Relaxed structures from a DFT study of Sn on S's site in Sb2S3 (Pnma)

They can include metastable forms and reference structures, such as a clean host or a free molecule. Learned potentials proposed many of the starting structures, and made any amorphous part.

A periodic cell (S71Sb48Sn), relaxed in r2SCAN+rVV10:
120
Lattice="0 11.4668 -11.2231 0 -11.4668 -11.2231 -11.522 0 -11.2231" pbc="T T T"
Sb -11.475 3.151 -29.867
Sb -9.582 -1.183 -28.072
S -7.654 1.404 -26.967
S -7.685 -2.289 -26.332
Sb -9.517 2.648 -25.731
S -9.606 -5.204 -25.562
S -9.608 6.269 -25.538
S -9.452 0.609 -24.123
S -5.767 0.567 -24.142
Sb -9.602 -3.211 -24.009
Sb -5.765 -3.178 -24.017
S -11.469 3.479 -23.373
S -7.619 3.515 -23.27
S -7.687 -4.299 -22.753
S -7.67 7.217 -22.752
S -11.515 -4.292 -22.748
S -11.52 7.204 -22.74
Sb -11.503 1.121 -22.552
Sb -3.855 1.203 -22.484
Sb -7.695 1.229 -22.348
Sb -9.506 -6.907 -21.672
Sb -9.659 4.588 -21.681
Sb -5.842 4.691 -21.622
S -5.768 -1.463 -21.407
S -9.59 -1.44 -21.38
S -1.923 -1.44 -21.385
S -9.608 10.042 -21.376
S -9.631 -9.15 -20.622
S -9.566 2.379 -20.572
S -1.889 2.367 -20.645
S -5.704 2.441 -20.544
Sb -7.666 8.953 -20.151
Sb -11.519 -2.519 -20.119
Sb -7.678 -2.545 -20.114
Sb -3.851 -2.534 -20.115
S -7.617 -6.325 -19.909
S -3.865 -6.26 -19.927
S -11.485 -6.216 -19.904
S -7.678 5.317 -19.861
S -3.792 5.313 -19.909
S -11.519 -0.499 -18.596
S -7.662 -0.506 -18.618
S -3.856 -0.5 -18.634
S -0.008 -0.521 -18.591
Sb -3.949 3.226 -18.579
S -7.669 10.954 -18.599
Sb -7.73 3.23 -18.468
Sb -7.648 -8.322 -18.341
S -1.916 -3.541 -17.886
S -9.599 8.02 -17.868
S -9.589 -3.419 -17.847
S -5.751 -3.435 -17.843
S -5.746 8.03 -17.834
S -1.881 4.386 -17.267
S -9.573 -7.309 -17.116
S -5.753 -7.181 -17.088
S -1.964 -7.199 -17.115
S -9.663 4.286 -17.135
S -5.767 4.296 -17.132
Sb -5.739 -1.158 -16.894
Sb -1.87 -1.212 -16.863
Sb -5.754 10.296 -16.85
Sb -9.591 -1.165 -16.849
Sb -0.017 -4.58 -16.163
Sb -7.671 -4.554 -16.056
Sb -3.821 -4.562 -16.068
Sb -11.519 -4.518 -16.069
Sb -7.69 6.897 -16.073
Sb -3.86 6.933 -16.08
S -7.766 1.443 -15.809
S -3.965 1.439 -15.822
S -3.863 -10.027 -15.736
Sn -0.374 1.135 -15.327
S -0.005 -2.302 -15.162
S -7.68 -2.287 -15.081
S -3.839 -2.305 -15.064
S -11.506 -2.246 -15.097
Sb -2.327 3.21 -15.096
S -3.84 9.191 -15.073
Sb -5.839 2.598 -14.676
Sb -9.653 2.581 -14.555
Sb -5.777 -8.91 -14.53
Sb -1.953 -8.88 -14.503
S -5.773 -5.212 -14.307
S -1.902 -5.206 -14.336
S -5.769 6.268 -14.322
S -1.884 6.333 -14.315
S -1.538 0.418 -13.142
S -1.955 -10.918 -12.962
S -9.651 0.532 -13.025
S -5.808 0.569 -13.034
Sb -9.591 -3.178 -12.801
Sb -5.742 -3.165 -12.839
Sb -1.906 -3.167 -12.813
Sb -1.914 8.332 -12.76
S -3.838 -7.969 -12.162
S -0.002 -8.004 -12.211
S -7.724 3.447 -12.203
S -3.835 3.491 -12.208
S -3.822 -4.253 -11.549
S -3.839 7.185 -11.548
Sb -7.666 1.117 -11.382
Sb -0.004 -10.268 -11.244
Sb -3.893 1.27 -11.186
Sb -1.931 -6.859 -10.491
Sb -1.906 4.546 -10.489
Sb -5.678 4.553 -10.494
S -5.745 -1.4 -10.182
S -1.904 -1.424 -10.173
S -5.698 2.215 -9.574
S -1.959 2.284 -9.488
Sb -3.826 -2.503 -8.913
Sb -0.003 8.911 -8.908
S -0.054 5.213 -8.686
S -3.834 -0.492 -7.381
Sb -3.844 3.194 -7.174
Sb -0.023 3.184 -7.203
S -1.923 -3.415 -6.611
Sb -1.911 -1.152 -5.63
S -0.057 1.45 -4.53

A periodic cell (S71Sb48Sn, charge +2), relaxed in r2SCAN+rVV10:
120
Lattice="0 11.4668 -11.2231 0 -11.4668 -11.2231 -11.522 0 -11.2231" pbc="T T T"
Sb -11.395 3.115 -29.925
Sb -9.569 -1.147 -28.076
S -7.576 1.507 -26.969
S -7.706 -2.249 -26.327
S -9.612 -5.213 -25.553
S -9.599 6.234 -25.613
Sb -9.408 2.53 -25.517
S -9.671 0.394 -24.314
S -5.676 0.528 -24.267
Sb -5.768 -3.17 -24.055
Sb -9.624 -3.195 -24.016
S -7.781 3.335 -23.726
S -11.512 -7.986 -23.4
S -7.677 -4.282 -22.777
S -11.508 7.157 -22.755
S -7.706 7.19 -22.794
Sb -7.66 1.114 -22.516
Sb -3.844 1.173 -22.528
Sb -9.728 4.531 -21.74
Sb -9.558 -6.851 -21.643
Sb -5.787 4.657 -21.642
S -1.917 -1.486 -21.459
S -9.6 -1.452 -21.429
S -5.754 -1.436 -21.441
S -9.614 10.044 -21.419
S -5.868 2.289 -20.877
S -9.566 2.246 -20.808
S -1.943 2.346 -20.682
S -9.626 -9.11 -20.586
Sb -7.674 -2.541 -20.177
Sb -7.703 8.958 -20.165
Sb -3.861 -2.548 -20.139
Sb -11.497 8.939 -20.124
S -3.82 -6.272 -19.966
S -11.513 5.163 -19.988
S -7.724 5.219 -19.972
S -3.979 5.245 -19.994
S -7.615 -6.263 -19.909
S -11.518 -0.519 -18.658
S -7.66 -0.517 -18.656
S -3.82 -0.515 -18.651
S -0.029 -0.483 -18.627
S -7.702 10.965 -18.602
Sb -3.972 3.204 -18.497
Sb -7.625 -8.314 -18.378
Sb -11.504 3.151 -18.416
Sb -7.74 3.209 -18.431
S -1.927 -3.485 -17.902
S -9.578 -3.44 -17.91
S -5.742 -3.445 -17.882
S -9.632 8.073 -17.839
S -5.777 8.063 -17.834
S -2.077 4.378 -17.343
S -9.591 -7.312 -17.201
S -1.877 -7.183 -17.196
S -9.627 4.313 -17.169
S -5.686 -7.173 -17.141
S -5.856 4.286 -17.14
Sb -9.609 -1.185 -16.884
Sb -5.782 -1.172 -16.916
Sb -1.926 -1.232 -16.914
Sb -5.738 10.335 -16.843
Sb -11.462 -4.558 -16.183
Sb -3.893 7.013 -16.164
Sb -7.659 -4.575 -16.131
Sb -3.847 -4.566 -16.084
Sb -0.006 -4.555 -16.066
Sb -7.704 6.931 -16.063
S -3.926 1.51 -15.858
S -3.749 -10.033 -15.826
S -11.515 1.426 -15.84
S -7.767 1.408 -15.82
S -11.504 -2.301 -15.188
S -7.686 -2.304 -15.153
S -3.831 -2.297 -15.106
S -0.033 -2.289 -15.085
S -3.84 9.239 -15.11
Sn -1.28 1.505 -15.01
Sb -2.873 3.885 -14.938
Sb -5.635 -8.886 -14.568
Sb -1.879 -8.903 -14.573
Sb -9.63 2.534 -14.566
Sb -5.87 2.541 -14.566
S -5.779 -5.208 -14.354
S -5.789 6.293 -14.358
S -1.839 6.36 -14.401
S -1.929 -5.244 -14.333
S -1.869 -10.931 -13.021
S -9.644 0.536 -13.007
S -5.804 0.513 -13.012
Sb -9.607 -3.213 -12.853
S -1.925 0.329 -12.928
Sb -5.776 -3.182 -12.83
Sb -1.942 -3.206 -12.833
Sb -1.908 8.343 -12.656
S -3.787 -8.008 -12.254
S -0.027 3.369 -12.259
S -7.726 3.449 -12.197
S -3.837 3.398 -12.215
S -3.889 -4.287 -11.557
S -3.834 7.154 -11.579
S -0.008 -4.303 -11.54
Sb -0.015 -10.305 -11.281
Sb -7.625 1.153 -11.293
Sb -3.833 1.136 -11.221
Sb -0.007 1.107 -11.237
Sb -1.894 -6.934 -10.601
Sb -1.958 4.508 -10.526
Sb -5.765 4.57 -10.455
S -1.941 -1.481 -10.177
S -5.798 -1.416 -10.196
S -1.914 2.24 -9.519
S -5.746 2.267 -9.527
Sb -0.006 -2.556 -8.929
Sb -3.867 -2.534 -8.915
S -0.014 -6.224 -8.709
S -3.859 -0.503 -7.411
Sb -3.812 3.178 -7.208
S -1.941 -3.425 -6.682
Sb -1.899 -1.158 -5.689

A periodic cell (S71Sb48Sn, charge +4), relaxed in r2SCAN+rVV10:
120
Lattice="0 11.4668 -11.2231 0 -11.4668 -11.2231 -11.522 0 -11.2231" pbc="T T T"
Sb -9.464 -1.145 -28.289
Sb -11.52 -4.543 -27.268
S -7.602 1.598 -26.926
S -7.71 -2.239 -26.363
S -9.58 6.232 -25.556
S -9.609 -5.19 -25.545
Sb -9.341 2.704 -25.426
S -9.689 0.476 -24.324
S -5.674 0.561 -24.224
Sb -9.59 -3.19 -23.974
Sb -5.795 -3.189 -24.016
S -7.745 3.394 -23.618
S -7.65 -4.322 -22.717
S -7.678 7.209 -22.737
Sb -3.756 1.168 -22.505
Sb -7.472 1.175 -22.411
Sb -9.619 -6.893 -21.739
Sb -9.647 4.64 -21.589
Sb -5.683 4.655 -21.574
S -1.952 -1.439 -21.457
S -9.604 10.034 -21.451
S -9.611 -1.428 -21.406
S -5.816 -1.385 -21.405
S -5.85 2.27 -20.78
S -9.623 -9.138 -20.679
S -9.601 2.306 -20.72
S -1.926 2.338 -20.664
Sb -3.875 -2.525 -20.225
Sb -7.671 8.943 -20.236
Sb -7.713 -2.524 -20.119
S -7.631 -6.291 -19.89
S -3.862 -6.233 -19.891
S -7.706 5.247 -19.889
S -3.918 5.186 -19.886
S -3.88 -0.467 -18.667
S -0.018 -0.453 -18.706
S -7.668 10.997 -18.665
S -7.72 -0.509 -18.589
Sb -0.014 3.211 -18.569
Sb -7.681 -8.326 -18.259
Sb -3.879 3.137 -18.259
Sb -7.728 3.226 -18.346
S -1.911 -3.429 -17.886
S -9.643 8.04 -17.888
S -9.626 -3.456 -17.841
S -5.772 -3.418 -17.833
S -5.772 8.049 -17.843
S -9.608 -7.224 -17.166
S -1.944 4.241 -17.173
S -5.741 -7.145 -17.092
S -1.908 -7.13 -17.139
Sb -2.06 -1.135 -17.088
S -9.671 4.34 -17.133
S -5.823 4.329 -17.101
Sb -9.636 -1.178 -16.878
Sb -5.853 -1.192 -16.781
Sb -5.676 10.278 -16.796
Sb -7.69 -4.558 -16.111
Sb -3.873 -4.523 -16.065
Sb -7.661 6.944 -16.075
Sb -3.853 6.911 -16.116
S -3.781 -10.01 -15.802
S -7.79 1.47 -15.799
S -3.955 1.605 -15.717
S -7.691 -2.285 -15.107
S -3.836 -2.248 -15.117
S -3.855 9.182 -15.112
Sn -0.006 0.235 -14.928
S -0.02 -2.321 -14.811
Sb -1.908 -8.88 -14.527
Sb -5.622 -8.837 -14.524
Sb -9.661 2.59 -14.51
Sb -5.94 2.636 -14.529
S -5.766 -5.197 -14.334
S -1.929 -5.197 -14.32
S -1.971 6.231 -14.337
S -5.787 6.278 -14.339
Sb -2.21 2.699 -14.212
S -1.86 0.466 -13.117
S -1.892 -10.907 -12.998
S -9.693 0.546 -13.008
S -5.886 0.554 -13.023
Sb -9.623 -3.212 -12.815
Sb -5.757 -3.19 -12.804
Sb -1.958 -3.196 -12.766
Sb -1.936 8.256 -12.819
S -3.814 3.388 -12.41
S -3.817 -7.987 -12.18
S -0.022 -7.982 -12.157
S -7.756 3.459 -12.218
S -0.023 3.475 -12.162
S -3.906 -4.322 -11.496
S -0.009 -4.272 -11.516
S -3.88 7.205 -11.518
S -0.02 7.167 -11.542
Sb -7.822 1.157 -11.303
Sb -0.026 -10.27 -11.159
Sb -4.097 1.164 -11.213
Sb -0.024 1.281 -11.012
Sb -1.924 -6.88 -10.492
Sb -1.882 4.625 -10.398
Sb -5.836 4.658 -10.329
S -5.729 -1.381 -10.186
S -1.927 -1.427 -10.186
S -5.716 2.259 -9.578
S -1.962 2.306 -9.502
Sb -3.825 -2.524 -8.903
Sb -0.009 -2.538 -8.944
Sb -0.017 8.953 -8.946
S -0.006 -6.212 -8.714
S -0.023 5.216 -8.684
S -3.816 -0.508 -7.374
S -0.008 -0.513 -7.405
Sb -0.023 3.132 -7.089
Sb -3.842 3.215 -7.119
S -1.918 -3.458 -6.622
Sb -1.898 -1.181 -5.655
Sb -0.011 -4.58 -4.87
S -0.03 1.469 -4.589
S -0.014 -2.335 -3.856

A periodic cell (S71Sb48Sn, charge -1, atomic moments summing to 0.5 μB), relaxed in r2SCAN+rVV10:
120
Lattice="0 11.4668 -11.2231 0 -11.4668 -11.2231 -11.522 0 -11.2231" pbc="T T T"
Sb -9.638 -1.198 -28.059
S -7.602 1.428 -26.929
S -7.69 -2.291 -26.273
Sb -9.462 2.659 -25.737
S -9.62 -5.189 -25.509
S -9.604 6.285 -25.479
S -9.57 0.641 -24.119
S -5.767 0.557 -24.079
Sb -9.615 -3.176 -23.981
Sb -5.786 -3.175 -23.975
S -7.628 3.513 -23.231
S -7.715 -4.271 -22.712
S -7.67 7.191 -22.707
Sb -7.705 1.218 -22.333
Sb -3.856 1.212 -22.334
Sb -9.609 4.598 -21.588
Sb -5.78 4.598 -21.567
Sb -9.616 -6.851 -21.545
S -1.922 -1.479 -21.336
S -9.611 -1.413 -21.336
S -5.783 -1.441 -21.342
S -9.608 9.989 -21.337
S -9.626 -9.13 -20.558
S -9.616 2.34 -20.582
S -1.906 2.337 -20.552
S -5.724 2.352 -20.52
Sb -7.697 -2.513 -20.065
Sb -3.859 -2.544 -20.074
Sb -7.67 8.926 -20.075
S -7.718 -6.199 -19.801
S -3.854 -6.217 -19.814
S -7.68 5.254 -19.804
S -3.808 5.271 -19.791
S -0.003 -0.597 -18.605
S -3.858 -0.504 -18.584
S -7.67 10.963 -18.583
S -7.691 -0.493 -18.546
Sb -7.674 -8.238 -18.337
Sb -7.684 3.216 -18.327
Sb -3.851 3.229 -18.334
Sb 0 3.211 -18.314
S -1.927 -3.509 -17.842
S -9.609 -3.413 -17.767
S -5.771 -3.426 -17.789
S -9.605 7.955 -17.838
S -5.763 8.038 -17.787
S -5.76 -7.162 -17.04
S -1.932 -7.189 -17.032
S -9.608 -7.136 -17.046
S -9.614 4.276 -17.03
S -5.772 4.301 -17.037
S -1.912 4.331 -17.044
Sb -9.603 -1.151 -16.782
Sb -5.742 -1.157 -16.813
Sb -1.896 -1.199 -16.841
Sb -5.788 10.309 -16.814
Sb -0.003 -4.578 -16.099
Sb -3.841 -4.558 -16.028
Sb -7.685 -4.545 -16.004
Sb -7.692 6.904 -16.028
Sb -3.848 6.918 -16.005
Sn -0.001 1.233 -15.877
S -3.83 -10.028 -15.665
S -7.707 1.44 -15.666
S -3.927 1.428 -15.706
S -3.841 -2.287 -15.052
S -0.004 -2.281 -15.127
S -7.677 -2.273 -15.026
S -3.854 9.19 -15.024
Sb -2.064 2.657 -14.519
Sb -5.738 -8.925 -14.441
Sb -1.924 -8.91 -14.395
Sb -5.796 2.544 -14.443
Sb -9.614 2.557 -14.394
S -5.763 -5.201 -14.259
S -1.917 -5.189 -14.286
S -5.769 6.264 -14.258
S -1.927 6.284 -14.255
S -1.935 -10.922 -12.86
S -9.61 0.542 -12.864
S -5.769 0.554 -12.864
S -1.957 0.637 -12.901
Sb -5.751 -3.174 -12.751
Sb -1.923 -3.177 -12.757
Sb -9.596 -3.159 -12.737
Sb -1.938 8.307 -12.736
S -3.844 -7.999 -12.091
S -0.008 -8.005 -12.108
S -7.691 3.465 -12.102
S -0.002 3.531 -12.111
S -3.903 3.508 -12.018
S -3.82 -4.272 -11.488
S -0.007 -4.267 -11.487
S -3.862 7.191 -11.484
S -0.004 7.186 -11.503
Sb -0.01 1.242 -11.199
Sb -0.008 -10.261 -11.114
Sb -7.682 1.21 -11.118
Sb -3.834 1.214 -11.115
Sb -5.749 4.592 -10.356
Sb -1.92 4.596 -10.368
Sb -1.914 -6.851 -10.317
S -5.747 -1.44 -10.121
S -1.92 -1.413 -10.113
S -1.921 2.336 -9.367
S -5.81 2.343 -9.316
Sb -0.003 8.825 -8.878
Sb -3.831 -2.512 -8.844
Sb -0.003 -2.504 -8.843
S 0 -6.131 -8.626
S -0.009 5.232 -8.592
S -3.84 -0.493 -7.323
S -0.006 -0.489 -7.307
Sb -3.851 3.217 -7.106
Sb -0.008 3.202 -7.101
S -1.924 -3.414 -6.543
Sb -1.929 -1.152 -5.558
Sb -0.007 -4.535 -4.777
S -0.009 1.45 -4.427
S -0.005 -2.26 -3.796

A periodic cell (S71Sb48Sn, charge +1, atomic moments summing to 0.6 μB), relaxed in r2SCAN+rVV10:
120
Lattice="0 11.4668 -11.2231 0 -11.4668 -11.2231 -11.522 0 -11.2231" pbc="T T T"
Sb -11.48 3.119 -29.906
Sb -9.575 -1.185 -28.09
S -7.649 1.424 -26.978
S -7.703 -2.297 -26.34
Sb -9.531 2.54 -25.671
S -9.622 -5.224 -25.563
S -9.616 6.238 -25.581
S -9.521 0.493 -24.177
S -5.752 0.527 -24.196
Sb -9.621 -3.216 -24.019
Sb -5.773 -3.203 -24.046
S -7.683 3.427 -23.433
S -7.691 -4.315 -22.776
S -7.697 7.198 -22.785
Sb -3.87 1.175 -22.512
Sb -7.732 1.174 -22.421
Sb -9.716 4.546 -21.77
Sb -9.545 -6.905 -21.69
Sb -5.847 4.657 -21.677
S -9.602 -1.469 -21.409
S -5.757 -1.466 -21.421
S -1.933 -1.457 -21.428
S -9.628 10.037 -21.411
S -9.617 2.318 -20.697
S -1.936 2.359 -20.661
S -9.655 -9.148 -20.625
S -5.777 2.392 -20.638
Sb -7.703 8.942 -20.171
Sb -7.679 -2.566 -20.148
Sb -3.851 -2.559 -20.15
S -3.864 -6.301 -19.988
S -7.745 5.274 -19.961
S -3.899 5.287 -19.975
S -7.62 -6.338 -19.936
S -7.675 -0.526 -18.652
S -3.839 -0.524 -18.639
S -0.029 -0.517 -18.614
Sb -4.012 3.194 -18.643
S -7.699 10.942 -18.61
Sb -7.779 3.23 -18.502
Sb -7.661 -8.339 -18.359
S -5.761 -3.453 -17.87
S -1.929 -3.494 -17.881
S -9.603 -3.449 -17.894
S -9.624 8.028 -17.855
S -5.777 8.016 -17.849
S -1.972 4.356 -17.35
S -9.599 -7.341 -17.156
S -1.967 -7.175 -17.168
S -9.706 4.306 -17.188
S -5.85 4.282 -17.196
S -5.744 -7.185 -17.126
Sb -9.618 -1.192 -16.891
Sb -5.784 -1.182 -16.908
Sb -1.924 -1.214 -16.9
Sb -5.754 10.28 -16.857
Sb -7.682 -4.578 -16.106
Sb -3.838 -4.564 -16.076
Sb -0.014 -4.576 -16.091
Sb -7.698 6.893 -16.093
Sb -3.879 6.917 -16.117
S -7.85 1.417 -15.86
S -4.071 1.442 -15.863
S -3.85 -10.034 -15.784
Sn -0.612 1.244 -15.19
S -11.519 -2.288 -15.149
S -7.699 -2.305 -15.134
S -3.84 -2.288 -15.105
S -0.032 -2.302 -15.112
Sb -2.568 3.336 -15.14
S -3.854 9.173 -15.11
Sb -5.945 2.571 -14.699
Sb -1.959 -8.898 -14.551
Sb -9.707 2.555 -14.59
Sb -5.752 -8.921 -14.52
S -1.894 6.315 -14.358
S -5.783 -5.208 -14.34
S -1.934 -5.226 -14.33
S -5.783 6.248 -14.35
S -1.68 0.347 -13.105
S -5.883 0.544 -13.074
S -1.954 -10.929 -12.999
S -9.699 0.525 -13.045
Sb -9.618 -3.206 -12.846
Sb -5.776 -3.175 -12.835
Sb -1.934 -3.178 -12.823
Sb -1.926 8.313 -12.782
S -3.87 3.434 -12.276
S -3.849 -8 -12.21
S -0.029 -8.003 -12.202
S -7.773 3.436 -12.214
S -0.003 3.395 -12.248
S -3.873 -4.271 -11.557
S -3.84 7.161 -11.576
S -0.011 7.182 -11.551
S -0.019 -4.301 -11.541
Sb -7.698 1.115 -11.371
Sb -0.032 -10.294 -11.277
Sb -0.049 1.096 -11.287
Sb -3.928 1.209 -11.267
Sb -1.967 4.508 -10.565
Sb -1.941 -6.887 -10.539
Sb -5.743 4.527 -10.516
S -1.936 -1.459 -10.193
S -5.79 -1.415 -10.202
S -5.726 2.19 -9.61
S -1.981 2.232 -9.576
Sb -0.015 -2.558 -8.928
Sb -3.863 -2.529 -8.937
Sb -0.012 8.923 -8.933
S -0.077 5.186 -8.777
S -0.01 -6.235 -8.704
S -3.863 -0.515 -7.408
S -0.018 -0.525 -7.422
Sb -3.856 3.182 -7.185
Sb -0.055 3.192 -7.239
S -1.946 -3.444 -6.657
Sb -1.924 -1.175 -5.681
Sb -0.007 -4.558 -4.897
S -0.081 1.43 -4.593

A periodic cell (S71Sb48Sn, charge +3, atomic moments summing to 0.6 μB), relaxed in r2SCAN+rVV10:
120
Lattice="0 11.4668 -11.2231 0 -11.4668 -11.2231 -11.522 0 -11.2231" pbc="T T T"
Sb -11.368 3.123 -29.922
Sb -9.541 -1.151 -28.075
S -7.577 1.516 -26.944
S -7.721 -2.235 -26.344
S -9.596 6.235 -25.612
S -9.618 -5.208 -25.544
Sb -9.415 2.581 -25.512
S -9.72 0.425 -24.355
S -5.67 0.526 -24.249
Sb -9.635 -3.181 -23.999
Sb -5.773 -3.178 -24.036
S -7.789 3.345 -23.718
S -11.505 -7.986 -23.369
S -7.696 -4.282 -22.774
S -7.696 7.195 -22.806
S -11.513 7.154 -22.748
Sb -7.66 1.127 -22.503
Sb -3.853 1.171 -22.505
Sb -9.733 4.529 -21.736
Sb -9.556 -6.842 -21.606
Sb -5.791 4.653 -21.637
S -5.776 -1.453 -21.41
S -1.929 -1.528 -21.435
S -9.624 -1.43 -21.447
S -9.603 10.016 -21.401
S -5.889 2.272 -20.884
S -9.581 2.239 -20.824
S -1.937 2.338 -20.647
S -9.645 -9.097 -20.517
Sb -7.707 -2.53 -20.174
Sb -7.676 8.966 -20.163
Sb -3.92 -2.606 -20.059
Sb -11.442 8.887 -20.05
S -11.507 5.162 -19.966
S -7.736 5.211 -19.971
S -3.997 5.226 -19.976
S -7.615 -6.257 -19.875
S -3.819 -6.264 -19.932
S -3.811 -0.531 -18.655
S -11.511 -0.519 -18.644
S -7.693 -0.52 -18.64
S -0.061 -0.495 -18.65
S -7.687 10.973 -18.607
Sb -11.502 3.143 -18.404
Sb -7.753 3.211 -18.414
Sb -4.007 3.192 -18.437
Sb -7.608 -8.309 -18.339
S -5.747 -3.453 -17.913
S -1.928 -3.508 -17.94
S -9.58 -3.447 -17.885
S -9.631 8.088 -17.883
S -5.782 8.089 -17.839
S -2.142 4.435 -17.312
S -9.578 -7.297 -17.185
S -1.864 -7.191 -17.173
S -9.628 4.31 -17.151
S -5.671 -7.17 -17.11
S -5.879 4.305 -17.124
Sb -1.924 -1.27 -16.955
Sb -9.629 -1.179 -16.87
Sb -5.792 -1.19 -16.897
Sb -5.712 10.371 -16.847
Sb -11.438 -4.556 -16.236
Sb -3.903 7.081 -16.237
Sb -7.672 -4.592 -16.095
Sb -3.863 -4.577 -16.079
Sb -0.004 -4.578 -16.043
Sb -7.689 6.924 -16.035
S -4.035 1.419 -15.92
S -3.74 -10.034 -15.808
S -11.495 1.425 -15.817
S -7.732 1.431 -15.795
S -7.672 -2.31 -15.142
S -3.819 -2.291 -15.139
S -0.044 -2.292 -15.114
Sn -1.546 1.347 -15.118
S -3.842 9.265 -15.12
Sb -2.675 4.061 -14.873
Sb -5.63 -8.885 -14.551
Sb -1.867 -8.904 -14.559
Sb -9.615 2.543 -14.548
Sb -5.833 2.542 -14.542
S -5.8 6.295 -14.357
S -1.839 6.336 -14.407
S -5.76 -5.206 -14.342
S -1.927 -5.244 -14.332
S -1.858 -10.93 -12.998
S -9.636 0.539 -12.992
S -5.818 0.524 -12.985
Sb -9.614 -3.203 -12.85
S -1.98 0.309 -12.942
Sb -5.767 -3.171 -12.817
Sb -1.943 -3.209 -12.814
Sb -1.923 8.485 -12.4
S -0.049 3.405 -12.282
S -3.781 -8.012 -12.229
S -3.858 3.439 -12.18
S -7.742 3.463 -12.145
S -3.854 7.142 -11.555
S -3.88 -4.294 -11.545
S -0.011 -4.307 -11.531
Sb -0.03 -10.302 -11.255
Sb -7.641 1.141 -11.302
Sb -0.013 1.125 -11.314
Sb -3.855 1.197 -11.15
Sb -1.907 -6.94 -10.56
Sb -1.966 4.532 -10.482
Sb -5.776 4.579 -10.426
S -1.939 -1.457 -10.183
S -5.768 -1.401 -10.205
S -5.744 2.273 -9.495
S -1.921 2.259 -9.499
Sb -0.012 -2.536 -8.95
Sb -3.858 -2.527 -8.931
S -0.03 -6.209 -8.672
S -3.84 -0.498 -7.407
Sb -3.802 3.172 -7.19
S -1.94 -3.417 -6.669
Sb -1.892 -1.144 -5.663
S -0.001 -2.333 -3.956

A periodic cell (S71Sb48Sn, charge +6), relaxed in r2SCAN+rVV10:
120
Lattice="0 11.4668 -11.2231 0 -11.4668 -11.2231 -11.522 0 -11.2231" pbc="T T T"
S -11.369 -0.619 -29.83
Sb -9.626 -1.749 -28.457
Sn -9.806 1.826 -27.516
Sb -11.506 -4.66 -27.243
S -7.408 1.235 -27.081
S -7.878 -2.254 -26.584
S -11.312 -2.223 -26.535
S -9.592 -5.23 -25.54
S -9.596 6.105 -25.506
Sb -9.659 3.004 -24.836
S -9.631 0.626 -24.179
S -5.731 0.595 -24.207
Sb -5.811 -3.139 -23.973
Sb -9.583 -3.231 -23.93
S -7.699 3.48 -23.46
S -7.624 7.195 -22.759
S -11.476 -4.325 -22.704
S -7.679 -4.325 -22.713
Sb -3.903 1.161 -22.554
Sb -11.511 -10.311 -22.514
Sb -7.677 1.165 -22.347
Sb -9.673 -6.909 -21.749
Sb -5.729 4.67 -21.505
S -9.615 9.95 -21.525
S -9.588 -1.455 -21.407
S -5.786 -1.416 -21.396
S -1.921 -1.366 -21.365
Sb -9.63 4.654 -21.401
S -5.835 2.312 -20.751
S -9.604 -9.136 -20.675
S -9.627 2.276 -20.688
S -1.916 2.39 -20.585
Sb -7.683 8.767 -20.376
Sb -11.497 -2.552 -20.111
Sb -7.677 -2.542 -20.112
Sb -3.835 -2.509 -20.123
S -7.559 -6.244 -19.998
S -11.482 -6.183 -19.947
S -3.853 -6.244 -19.856
S -3.911 5.235 -19.867
S -7.71 5.2 -19.789
Sb -0.191 3.142 -18.809
Sb -7.477 -8.306 -18.581
S -11.514 -0.553 -18.578
S -7.702 -0.552 -18.566
S -3.873 -0.506 -18.574
S -7.856 10.822 -18.605
Sb -7.714 3.06 -18.297
Sb -3.912 3.143 -18.323
S -9.608 7.577 -18.186
S -1.928 -3.427 -17.861
S -5.761 7.943 -17.904
S -9.598 -3.517 -17.821
S -5.752 -3.469 -17.792
S -9.347 -7.34 -17.247
S -1.96 4.186 -17.226
S -5.674 -7.186 -17.141
S -1.898 -7.183 -17.094
S -9.661 4.21 -17.118
S -5.854 4.272 -17.092
Sb -1.946 -1.178 -16.878
Sb -5.792 10.218 -16.909
Sb -9.618 -1.254 -16.845
Sb -5.778 -1.193 -16.812
Sb -3.79 -4.514 -16.143
Sb -7.653 6.793 -16.116
Sb -3.878 6.881 -16.146
Sb -7.627 -4.625 -16.044
S -3.797 -10.016 -15.79
S -7.786 1.416 -15.802
S -3.953 1.481 -15.757
S -3.771 -2.26 -15.103
S -3.889 9.139 -15.115
S -7.677 -2.375 -15.016
Sb -5.727 -8.865 -14.644
Sb -9.652 2.571 -14.554
Sb -1.931 -8.886 -14.513
Sb -5.882 2.574 -14.53
S -5.685 -5.226 -14.319
S -1.821 -5.139 -14.314
Sb -2.149 2.495 -14.329
S -1.975 6.192 -14.344
S -5.857 6.321 -14.342
S -1.822 0.396 -13.07
S -1.92 -10.926 -13.01
S -9.658 0.532 -13.014
S -5.853 0.495 -13.046
Sb -9.623 -3.253 -12.857
Sb -5.731 -3.182 -12.888
Sb -1.981 8.255 -12.925
Sb -1.855 -3.144 -12.705
S -3.725 3.332 -12.54
S -3.814 -7.967 -12.16
S -0.038 -7.978 -12.168
S -0.058 3.446 -12.174
S -7.706 3.451 -12.232
S -3.759 -4.252 -11.555
S -3.923 7.225 -11.58
S -0.074 7.181 -11.532
Sb -7.681 1.147 -11.294
Sb -3.874 1.108 -11.343
Sb -0.061 1.1 -11.146
Sb -1.995 -6.858 -10.527
Sb -5.846 4.589 -10.532
S -1.884 -1.456 -10.186
Sb -1.98 4.676 -10.221
S -5.765 -1.375 -10.126
S -5.628 2.271 -9.685
S -1.97 2.282 -9.583
Sb -0.031 8.772 -9.176
Sb -3.841 -2.538 -8.91
S -0.065 5.17 -8.569
S -3.794 -0.537 -7.381
Sb -3.782 3.15 -7.101
Sb -0.04 3.01 -7.008
S -1.921 -3.506 -6.594
Sb -1.945 -1.221 -5.622
Sb -0.047 -4.656 -4.882
S -0.04 1.437 -4.577
S -0.002 -2.428 -3.828
